DFT results

intermetallic CaYPd2 in Fm-3m / r²SCAN / volume: 21.3 Å3/atom
rubidium copper chloride (RbCuCl4) in P21/c / r2SCAN+rVV10 / volume: 26.6 Å3/atom
barium terbium silver telluride (BaTbAgTe3) in Cmcm / r2SCAN+rVV10 / volume: 32.1 Å3/atom
YCu3As2 in P-3m1 / r²SCAN / volume: 16.2 Å3/atom
intermetallic Sc5In in Amm2 / r²SCAN / volume: 24.1 Å3/atom
Na3Cm2(BO3)3 in Amm2 / r²SCAN / volume: 11.8 Å3/atom
intermetallic Y5Sc in Cm / r²SCAN / volume: 32.2 Å3/atom
barium silver nitride (Ba4Ag2N) in P21/m / r²SCAN / volume: 40.2 Å3/atom
Ca2Au3ZnAl4 in P-4m2 / r²SCAN / volume: 19.9 Å3/atom
chromium zirconium iodide (CrZr6I12) in R-3 / r2SCAN+rVV10 / volume: 34.0 Å3/atom
intermetallic TiNiPdPt in I-4m2 / r²SCAN / volume: 13.9 Å3/atom
Rb4AmF10 in C2/m / r²SCAN / volume: 19.7 Å3/atom
Fr4O5Te in I4 / r2SCAN+rVV10 / volume: 24.5 Å3/atom
rubidium yttrium mercury chloride (RbYHgCl6) in P-31c / r2SCAN+rVV10 / volume: 31.9 Å3/atom
vanadium iron platinum nitride (V2FePtN) in P4/mmm / r²SCAN / volume: 11.9 Å3/atom
LiMoO2(AsO4) in P21 / r²SCAN / volume: 12.6 Å3/atom [expt.: volume 12.50 Å³/atom (298 K, diffraction)]